When chalcopyrite magnesium silicon arsenide is calculated with SCAN, the computed band gap is 1.49 eV. In experiments on MgSiAs2 (I-42d), the band gap is 1.83 eV.
We ran SCAN+rVV10 on LaRhAs (I41md) and found that its energy of formation is -1.29 eV/atom.
We ran rVV10 on Re4S3Se5 (P3m1) and found that its energy of formation is -0.15 eV/atom.
When Ni2RuTi (P4/mmm, tetragonal) is calculated with hybrid DFT (HSE06), the lowest optical phonon at the zone centre (negative if imaginary) is 186.2 cm⁻¹.
We ran PET-OMat-S+D3(BJ) (machine-learned potential) on Al3GaS2Se2 (Pm, monoclinic) and found that its bulk modulus is 31 GPa.
We ran DFT (LDA) on ScRhIr2 (P4/mmm) and found that its lowest optical phonon at the zone centre (negative if imaginary) is 129.5 cm⁻¹.
We ran DFT-PBEsol on MgPt5 (Cmmm) (-0.75% uniaxial strain along [100]) and found that its volume is 14.9 Å³/atom.
We ran WC on Ag10PdPt (C2/m, monoclinic) and found that its density of states within about 0.4 eV of the Fermi level is 0.280 states/eV per atom.
When MoN5Ta2W2 (P3m1, trigonal) is calculated with PET-OMat-S (machine-learned potential) (remark: without LO-TO splitting), the top optical phonon is 529 cm-1.
We ran DFT-PBEsol on LaIrP (I41md) and found that its energy of formation is -1.19 eV/atom.
When Ga5NP4 (I-4, tetragonal) is calculated with SCAN, the computed smallest direct gap is 1.722 eV.
When Zn3Ir (I4/mmm) is calculated with DFT (LDA), the volume is 13.1 Å³/atom.
When Au2CrPd (P4/mmm, tetragonal) is calculated with vdW-DF-cx, the net moment is 1.04 μB/atom.
We ran GLLB-SC on MgSSeTe2Zn3 (Pmm2, orthorhombic) and found that its hole mass (harmonic mean over directions) is 0.366 m_e.
We ran DFT-PBEsol on zinc metaborate (C2/c, monoclinic) and found that its computed smallest direct gap is 4.655 eV.
When Br4CsK2Rb (P2/m, monoclinic) is calculated with TPSS, the computed smallest direct gap is 4.793 eV.
We ran DFT (r2SCAN) on Ga6PAs3Sb2 (P3m1) and found that its volume is 24.3 Å³/atom.
When ILaO4Y2 (P4/mmm, tetragonal) is calculated with DFT-PBEsol, the shear modulus (Hill average) is 20.94 GPa, the Young's modulus (Hill average) is 56.60 GPa, the elastic constant C11 is 174.8 GPa, the elastic constant C12 is 59.02 GPa and the elastic constant C13 is 22.05 GPa.
We ran DFT (r2SCAN) on CaCl4Na2 (C2/m, monoclinic) and found that its lowest optical phonon at the zone centre (negative if imaginary) is 60.15 cm⁻¹, its mean electronic relative permittivity is 2.460 and its long-wavelength refractive index (mean over directions) is 1.569.
We ran hybrid DFT (HSE06) on Hf2Sc9Zr (Immm, orthorhombic) (-2.25% uniaxial deformation along [010]) and found that its volume is 24.2 Å³/atom.
When Ti2Ta5Hf (I4/mmm) is calculated with TM, the volume is 18.0 Å³/atom.
When silicon carbide (Imm2, orthorhombic) is calculated with hybrid DFT (HSE06), the energy of formation is 0.44 eV/atom. Experimentally, SiC (phase not stated) has a formation enthalpy of -15 kcal/mol (298 K).
We ran DFT (LDA) on CdIn2Se2Te2 (C2, monoclinic) (remark: without LO-TO splitting) and found that its top optical phonon is 203 cm-1.
When KTlS (P21/m) is calculated with revPBE0, the computed band gap is 2.94 eV.
We ran PET-OMAD-S (machine-learned potential) on half-Heusler GeHfPt (+2.4% uniaxial deformation along [001]) and found that its energy relative to the unstrained cell is 3.895 meV/atom and its uniaxial stress, positive in tension is 2.743 GPa.
When AlAsGa3N3 (R3m, rhombohedral) is calculated with DFT-PBEsol (remark: without LO-TO splitting), the top optical phonon is 563 cm-1.
We ran hybrid DFT (HSE06) on Ga2Y (P63/mmc, hexagonal) (at the lattice parameters of CaGa2) and found that its density of states within about 0.4 eV of the Fermi level is 0.372 states/eV per atom and its highest zone-centre vibration of the computed cell is 212.0 cm⁻¹.
We ran hybrid DFT (HSE06) on Sb3Te2 (R-3m, rhombohedral) and found that its energy of formation is -0.02 eV/atom.
When yttrium fluoroselenide (P63mc, hexagonal) is calculated with PBEsol+D3(BJ), the static permittivity is 12.2.
We ran DFT-PBEsol on RuAl3 (P4/nmm) and found that its density of states within about 0.2 eV of the Fermi level is 0.510 states/eV per atom.
When elpasolite AlCs2F6K is calculated with hybrid DFT (HSE06), the volume is 17.9 Å³/atom.
We ran WC on CuF6K2Na elpasolite (remark: doubtful: it includes the strain energy of another functional's geometry) and found that its energy of formation is -2.28 eV/atom.